{"formula": "Gd2CuO4", "sg": "I4/mmm, #139", "xc": "r²SCAN+U, with PBEsol+U's ε∞", "static permittivity": 20, "experiment": "static permittivity 13.5 (single crystal, in the basal plane, 300 K, infrared reflectance)"}
{"formula": "2H-MoSe2", "sg": "P63/mmc, #194", "xc": "RPBE", "remark": "it relaxed far from the starting structure", "static permittivity": 10, "experiment": "static permittivity 17.8 (2H, in the basal plane, infrared reflectivity)"}
{"formula": "perovskite SmScO3", "xc": "revPBE+D3", "static permittivity": 26, "experiment": "static permittivity 18 (perovskite, single crystal)"}
{"formula": "NdScO3", "sg": "Pnma, #62", "xc": "revPBE+D3", "static permittivity": 26, "experiment": "static permittivity 27 (perovskite, polycrystal)"}
{"formula": "lithiophilite (LiMnPO4)", "xc": "PBE", "static permittivity": 12}
{"formula": "scheelite-type BaMoO4", "xc": "r²SCANh", "static permittivity": 9, "experiment": "static permittivity 9.84 (microwave dielectric measurement)"}
{"formula": "wurtzite CdS", "sg": "P63mc, #186", "xc": "r²SCANh", "static permittivity": 9, "experiment": "static permittivity 9.53 (single crystal, SAW substrate)"}
{"formula": "BeTe", "sg": "F-43m, #216", "xc": "B3LYP", "static permittivity": 8}
{"formula": "Mg4Nb2O9", "sg": "P-3c1, #165", "xc": "RPBE", "static permittivity": 16, "experiment": "static permittivity 11 (corundum structure, microwave range)"}
{"formula": "GdAlO3 perovskite", "sg": "Pnma", "xc": "PBE", "static permittivity": 21, "experiment": "static permittivity 18.4 (ceramic, at 10 GHz)"}
{"formula": "BaSi2O5", "sg": "Pnma", "xc": "r2SCAN", "static permittivity": 8, "experiment": "static permittivity 6.7 (polycrystal, 92% dense, Hakki-Coleman resonator)"}
{"formula": "orthorhombic LaGaO3", "sg": "Pnma, #62", "xc": "r²SCAN+rVV10", "static permittivity": 26, "experiment": "static permittivity 26 (low-frequency dielectric measurement)"}
{"formula": "rock-salt SrS", "xc": "BLYP", "static permittivity": 12, "experiment": "static permittivity 9.4"}
{"formula": "wolframite-type MnMoO4", "xc": "RPBE", "static permittivity": 24, "experiment": "MnMoO4 (C2/m): static permittivity 8.5 (ceramic, microwave frequency)"}
{"formula": "PrAlO3", "sg": "R-3c, #167", "xc": "PBE0", "static permittivity": 23, "experiment": "static permittivity 25"}
{"formula": "tetragonal KN3", "sg": "I4/mcm, #140", "xc": "BLYP", "static permittivity": 7, "experiment": "static permittivity 6.9"}
{"formula": "LiH", "sg": "Fm-3m", "xc": "r²SCAN+D3", "static permittivity": 12, "experiment": "static permittivity 12.9"}
{"formula": "Li2B4O7", "sg": "I41cd, #110", "xc": "r2SCAN", "static permittivity": 6, "experiment": "static permittivity 9.5 (single crystal, (110)-cut <001>-propagation SAW substrate)"}
{"formula": "PbCuAsS3", "sg": "Pmn21", "xc": "RPBE", "static permittivity": 17, "experiment": "static permittivity 40 (seligmannite, 295 K, at 2 GHz)"}
{"formula": "sphalerite ZnSe", "xc": "revPBE", "static permittivity": 11, "experiment": "static permittivity 9.2 (zincblende)"}
{"formula": "dolomite CaMg(CO3)2", "xc": "r²SCAN0", "static permittivity": 7, "experiment": "static permittivity 6.8 (dolomite, at GHz frequency)"}
{"formula": "wolframite NiWO4", "xc": "PBE", "static permittivity": 20, "experiment": "static permittivity 13.3 (wolframite, ceramic, microwave frequency)"}
{"formula": "montebrasite (LiAl(PO4)(OH))", "xc": "HSEsol", "static permittivity": 7}
{"formula": "RTA (RbTiO(AsO4))", "xc": "BLYP", "static permittivity": 19}